Computed values

compound & space group & system & observed & functional & remark & result \\
\hline
GeSiTi(151) surface & Cmcm & - & - & r²SCAN & - & surface energy σ 1.28 J m⁻² \\
GdIn₁₇S₉Se₈Si & R3m & - & - & r2SCAN+rVV10 & - & ΔE_f -0.55 eV atom⁻¹ \\
IIrSb & P-3m1 & ion: I, by: vacancy, directions: 1 & - & r2SCAN+rVV10 (on a learned potential's structures, which DFT didn't relax again where its forces were small, with any size correction from that potential's own relaxations) & - & activation energy for iodine migration by the vacancy mechanism along the most favourable path 1.37 eV \\
alpha-ThSi2-type calcium disilicide & - & - & CaSi2 (P-3m1): volume = 22.25 Å³/atom (diffraction) & r²SCAN & - & volume per atom 20.4 Å^3/atom \\
I₂NiSe₆ & P-1 & - & - & HSE & - & calculated E_gap 1.56 eV \\
ZnBe4Te5 & I-4 & - & - & r²SCAN & - & total magnetic moment per atom 0.00 μ_B/atom \\
AlFeGa₂Mn₂ & Pmm2 & - & - & r²SCAN & - & shear modulus μ 74 GPa; Young modulus 183 GPa \\
ThMo2O8 & P4/mcc & (102) surface & - & r²SCAN & - & E_vac − E_VBM 7.88 eV \\
LiRhAl2 & R-3m & (01-18) surface & - & r²SCAN & - & surface energy σ 1.29 J m⁻² \\
Ag2Al3C & P-3m1 & (01-13) surface & - & r²SCAN & - & surface energy σ 0.97 J m⁻² \\
BeGa19Nb4PO40 & P1 & - & - & r²SCAN & - & volume per atom 11.1 Å^3/atom \\
corundum-type titanium(III) oxide & R-3c & ion: Cu, by: interstitial, directions: 1 & - & a learned potential (on structures that it relaxed and DFT didn't) & - & MLIP migration barrier of interstitial Cu along the lowest-energy path 2.35 eV \\
WRe2Co & Cmcm & dilute Cu solute & - & r²SCAN & - & solution enthalpy ΔH_sol of copper 0.00 eV; copper solution energy E_sol at saturation 0.00 eV; ΔV_rel(Cu) 0.8 Å3; heat of solution at saturation minus that from the element 0.00 eV \\
NbTe₄Ti & P2₁/m & - & - & r2SCAN+D4 & - & calculated E_gap 0.00 eV \\
AgCd8 & I4/mmm & (100) surface & - & r²SCAN & - & surface energy σ 0.52 J m⁻² \\
SScSe(001) surface & Pnma & - & - & r2SCAN+rVV10 & - & workfunction 6.14 eV \\
MgZn3AlAsS4 & P1 & - & - & HSE & - & calculated E_gap 3.12 eV \\
CaPbSiO5 & C2/c & - & - & HSE & - & calculated min. direct gap 3.53 eV \\
Al₂Ni₃(110) surface & I4/mmm & - & - & r²SCAN & on (110), nearest to Al and Ni & E_a(H₂O* dissociation, r2SCAN) 0.54 eV; DFT-r2SCAN transition-state energy for bond cleavage in H₂O -0.02 eV; r2SCAN energy of H₂O fragments coadsorbed on neighboring sites -1.18 eV \\
Li₁₀Lu₁₀O₁₉(102) surface & C2 & - & - & r²SCAN & - & surface energy σ 0.96 J m⁻² \\
Ni5IrTe4 & Pm & - & - & r²SCAN & - & bulk modulus K 81 GPa \\
Ag₃Ba₈Bi₄CaO₂₄ & Pm-3m & - & - & r2SCAN+rVV10 & - & volume per atom 15.0 Å^3/atom \\
BeMoTi₂ & P4/mmm & - & - & r²SCAN & - & total magnetic moment per atom 0.00 μ_B/atom \\
AgMg₃O₁₂P₃Pd & C2/c & - & - & r2SCAN+rVV10 & - & shear modulus μ 63 GPa; Young modulus 162 GPa \\
AlCo₄Ni₅ & Cmmm & - & - & r²SCAN & - & site magnetic moment (max.) 2.03 μ_B; μ_0M_s 1.07 T; magnitude of the spin polarization at the Fermi level 57 %; magnetic energy difference ΔE = E_other − E_FM (lowest-energy other order) 9 meV per magnetic atom \\
Co₃Ir₂ & C2/m & - & - & r²SCAN & - & crystallographic density D_x 14.92 g/cm3; E_hull (compound itself excluded from the hull) 68 meV atom⁻¹; E_coh per atom 5.62 eV atom⁻¹; density of states at the Fermi energy 1.07 per eV per atom \\
SrNi4Sb2 & I4/mcm & - & - & r²SCAN & - & bulk modulus K 118 GPa \\
S₃₅TaTcW₁₇ & Cm & - & - & r2SCAN+rVV10 & - & crystallographic density D_x 7.72 g/cm3; E_hull (compound itself excluded from the hull) 64 meV atom⁻¹; E_coh per atom 5.76 eV atom⁻¹ \\
Ca3V17O20 & C2/m & (001) surface, on: cation, u: V 3 & - & r2SCAN+U with 3 eV on V & - & adsorption energy for CO bound to a cationic metal or metalloid centre -0.92 eV; adsorption energy for H₂O bound to a cationic metal or metalloid centre -0.67 eV; CO adsorption energy minus H₂O adsorption energy on a metal/metalloid cation -0.25 eV \\
AlO₆SbTi(100) surface & P4₂nm & - & - & r²SCAN & - & surface energy σ 1.28 J m⁻² \\
AsBa₄Mo₃O₁₆ & C2 & - & - & r²SCAN & the magnetic order is undecided & site magnetic moment (max.) 0.19 μ_B; μ_0M_s 0.03 T; magnetic energy difference ΔE = E_other − E_FM (lowest-energy other order) 0.0 meV per magnetic atom \\
Au₃YZn₂(0001) surface & P6₃/mmc & - & - & the study of adsorption in HSE06+D4 (starting from r2SCAN's structures) & - & adsorption energy ΔE_H calculated with HSE06+D4 0.15 eV; E_ads of CO (HSE06+D4) -0.53 eV; HSE06-D4 adsorption energy of H relative to that of CO 0.68 eV \\